Simulation summary

HSE06@PBE run on trigonal lutetium(III) fluoride (LuF3) [#164], P = 8 GPa finished: calculated energy gap = 10.07 eV
HSE06 hybrid DFT run on rhombohedral zinc germanium dinitride (ZnGeN2) [#160] finished: calculated energy gap = 0.33 eV; vs experimental value: ZnGeN2 (Pna21): band gap 3.3 eV (approximate value)
PBE0 run on rhombohedral KYS2 [#166] finished: calculated energy gap = 4.03 eV; vs experimental value: KYS2 (R-3m): band gap 4.01 eV (doped, band edge in photoluminescence excitation)
PBEsol0 run on Cs2Pt [P63/mmc] finished: calculated energy gap = 3.28 eV
r2SCAN meta-GGA run on CaMnSi [P4/nmm], +1.5% uniaxial strain along [001] finished: calculated energy gap = 0.00 eV
HSE06@PBE run on hexagonal gallium monoselenide (GaSe) [#187], [11-20] axis strained uniaxially by +1.2% finished: calculated energy gap = 1.40 eV; vs experimental value: unstrained GaSe (hexagonal layered, P-6m2): band gap 2.01 eV (300 K, photoluminescence)
r2SCAN meta-GGA run on orthorhombic Ge2Si [#74] finished: calculated energy gap = 0.62 eV
HSE06 hybrid DFT run on monoclinic InGa7PAs7 [#8] finished: calculated energy gap = 0.91 eV
HSE06@PBE run on cubic perovskite caesium cadmium fluoride finished: calculated energy gap = 5.33 eV
DFT (PBEsol) run on orthorhombic In4SbBi3 [#38], ε = +1.6% along [010], all other strain components zero finished: calculated energy gap = 0.00 eV
DFT (PBEsol) run on cubic Li2AgSn [#216], P = 10 GPa finished: calculated energy gap = 0.00 eV
DFT (PBEsol) run on trigonal titanium(IV) oxide (TiO2) [#154] finished: calculated energy gap = 3.24 eV; vs experimental value: TiO2 (phase not stated): band gap 3.0 eV (298 K)
HSE06@PBE run on trigonal Al3GaN4 [#156] finished: calculated energy gap = 4.45 eV; vs experimental value: Al3GaN4 (alloy, P63mc): band gap 5.2 eV (film, doped, 295 K, photoluminescence)
HSEsol run on trigonal Sb2TeSe [#156], (0001) in-plane biaxial strain of +2%, no out-of-plane cell relaxation (remark: doubtful: the step to a band edge, which was taken from another method's bands, may not hold here) finished: calculated energy gap = 0.19 eV
HSE06@PBE run on HfSi3O8 [C2] finished: calculated energy gap = 6.82 eV
HSE06@PBE run on triclinic Ga3Al3AsP5 [#1], under +1.5% shear between [100] and [001] finished: calculated energy gap = 2.17 eV
HSE06 hybrid DFT run on trigonal SnGeSe4 [#164] finished: calculated energy gap = 0.57 eV
PBE0@PBE run on cubic cesium hexaiodohafnate (Cs2HfI6) [#225], (110) in-plane biaxial strain of +3%, no out-of-plane cell relaxation finished: calculated energy gap = 4.01 eV
HSE06@PBE run on W2SSe3 [C2/m] finished: calculated energy gap = 1.36 eV
DFT (PBE) run on vacancy-ordered double perovskite potassium bromoplatinate, (001) biaxial strain, ε = +1.5% finished: calculated energy gap = 0.81 eV
LAK run on trigonal NbW2S6 [#164], P = 3 GPa finished: calculated energy gap = 0.00 eV
vdW-DF-cx run on LiSbTe2 [P-3m1], -1% uniaxial strain along [0001] finished: calculated energy gap = 0.61 eV
optB88-vdW run on trigonal SnZr2WSe8 [#156] finished: calculated energy gap = 0.00 eV
HSE03 run on Mg2SnBr6, 2D form, +0.8% in-plane biaxial strain finished: calculated energy gap = 3.54 eV